Simulation summary

At the DD-r2SCANH with spin-orbit coupling level, defect chalcopyrite HgGa2Te4 [I-4, #82] shows a calculated band gap of 1.33 eV.
At the r2SCAN+rVV10 level, RbZrS2F [P2_1/m, #11] shows a calculated band gap of 2.07 eV.
At the r2SCAN+rVV10 level, CsKPd2Se4 [C222_1, #20] shows a calculated band gap of 1.06 eV.
At the DD-r2SCANH level, Li5H4F [R3m, #160] shows a calculated band gap of 7.42 eV.
In the lab, Zn3Be2Te5 (alloy, F-43m) shows a smallest direct gap of 2.97 eV (film, doped, 295 K, optical absorption edge). At the DFT-HSE06 level, Zn3Be2Te5 [C2, #5] shows a calculated band gap of 2.80 eV.
According to DFT-r2SCAN, Lu2PdO4 [Cmce] has a calculated band gap of 0.75 eV.
According to DFT-HSE06, ZnSe2O5 [Pbcn, #60] has a calculated band gap of 4.41 eV.
At the DFT-HSE06 level, RbTlTiO3 [Cmcm, #63] shows a calculated band gap of 4.15 eV.
According to DFT-PBEsol, LaCo2NiB2 [Cmmm] has a calculated band gap of 0.00 eV.
At the DD-r2SCANH with spin-orbit coupling level, LuYAg2S4 [Imm2, #44] shows a calculated band gap of 2.18 eV.
At the DFT-HSE06 level, LaB3O6 [Pca21] shows a calculated band gap of 7.34 eV.
At the r2SCAN+rVV10 level, NaSc(CN2)2 [P2/m, #10] shows a calculated band gap of 2.24 eV.
At the DFT-r2SCAN level, MgGa2SiN4 [I-42m, #121] shows a calculated band gap of 3.32 eV.
At the DFT-HSE06 level, Na2GeSeCl2 [P2_1/m, #11] shows a calculated band gap of 1.04 eV.
According to G0W0 with spin-orbit coupling, Hg2HfF6 [R3m, #160] has a calculated band gap of 4.38 eV.
In experiments on KF (Fm-3m), the band gap is 11.0 eV (rock-salt, approximate). According to DFT-HSE06, rock-salt KF has a calculated band gap of 8.26 eV.